Task: estimate the r²SCAN result for GaCsSe$_{2}$ (space group C2/c) (remark: without LO-TO splitting).
Answer: maximum zone-center phonon frequency (no LO-TO splitting) 288 1/cm

Q: What does r²SCAN give for Y$_{6}$C$_{2}$NO$_{3}$ (space group C2/m) (under an applied pressure of 6 GPa)?
A: The lowest q = 0 optical phonon frequency ν$_{opt}$ (minus sign if imaginary) is 150.0 1/cm.

Task: estimate the SevenNet-l3i5 (machine-learned potential) result for In$_{2}$Si (space group I4/mcm) (remark: doubtful: it relaxed to a cell whose proportions differ from the given one's by over 8%).
Answer: lowest q = 0 optical phonon frequency ν$_{opt}$ (minus sign if imaginary) -110.8 1/cm

Task: estimate the N12 result for SnLiCsS$_{2}$ (space group C2/m).
Answer: mean high-frequency relative permittivity 4.867 and zero-frequency electronic refractive index (directional average) 2.206

Task: estimate the PET-OMAD-S (machine-learned potential) result for Ru$_{6}$MoTi (space group P4/mmm).
Answer: elastic tensor component C$_{44}$ 152.5 GPa, Poisson's ratio ν$_{H}$ in the Hill approximation 0.308, longitudinal sound velocity v$_{l}$ (polycrystalline) 6.181 km s⁻¹, polycrystalline transverse sound velocity 3.253 km s⁻¹ and θ$_{D}$ from elastic constants 451.6 K

Task: estimate the SOGGA result for AlMoTaTi (space group F-43m) (remark: doubtful: the average over energy may be far from the value at the Fermi level itself, and can even change the other way).
Answer: average DOS within approximately ±0.2 eV of the Fermi level 0.351 states/eV per atom

Q: What does AM05 give for Ti$_{3}$Ge (space group Pm-3m)?
A: The average DOS within approximately ±0.2 eV of the Fermi level is 1.240 states/eV per atom.

Q: What does r²SCAN+D3(BJ) give for Zn2SnSiN4 (space group I-4) (+1% biaxial strain in the (001) plane)?
A: The lowest q = 0 optical phonon frequency ν$_{opt}$ (minus sign if imaginary) is 163.1 1/cm, the mean high-frequency relative permittivity is 5.684 and the zero-frequency electronic refractive index (directional average) is 2.384.

Q: What does PBEsol give for BaTiMnP2O (space group Pmmm)?
A: The compression modulus is 80 GPa.

Q: What does PBEsol give for MgNa$_{2}$SiTe$_{4}$ (space group I-42m)?
A: The effective mass of electrons is 0.30 m_e.

Q: What does PBEsol give for GaAlPN (space group I-4m2) (remark: doubtful: the cell and its end members may not have kept one structure)?
A: The energy relative to the composition-weighted average of Ga$_{2}$PN and Al$_{2}$PN in their P4/mmm forms is 10.7 meV/atom.

Task: estimate the PBEsol result for Ge$_{2}$Sn$_{2}$S$_{3}$Se (space group Pm).
Answer: G$_{H}$ 29.77 GPa, VRH-averaged elastic modulus E 73.66 GPa, highest zone-center phonon frequency of the computed cell 231.0 1/cm, Poisson's ratio ν$_{H}$ in the Hill approximation 0.237, longitudinal sound velocity v$_{l}$ (polycrystalline) 4.065 km s⁻¹ and polycrystalline transverse sound velocity 2.385 km s⁻¹

Task: estimate the PET-OMat-S (machine-learned potential) result for 10H-silicon carbide (space group P3m1) (-0.5% biaxial strain parallel to (10-10)).
Answer: average volume per atom 10.4 Å3/atom
When unstrained SiC (P3m1) is measured, the volume is 10.34 Å³/atom (diffraction).

Task: estimate the PBEsol result for Pt3Pd3Ag3In2Ga (space group Cmm2).
Answer: compression modulus 164 GPa

Task: estimate the PET-MAD-S 1.6 (machine-learned potential) result for magnesium indium selenide (MgIn$_{2}$Se$_{4}$) (space group I-42m) (-0.8% biaxial strain parallel to (110)).
Answer: lowest q = 0 optical phonon frequency ν$_{opt}$ (minus sign if imaginary) 66.31 1/cm

Q: What does r²SCAN give for ZnC$_{4}$H$_{4}$Se$_{2}$S$_{2}$ (space group C2)?
A: The calculated density is 2.435 g cm⁻³, the mean nearest-neighbor separation is 1.460 Å, the unit-cell parameter a is 9.360 Å, the lattice parameter b is 7.431 Å, the lattice parameter c is 7.808 Å and the β (conventional cell) is 121.5 deg.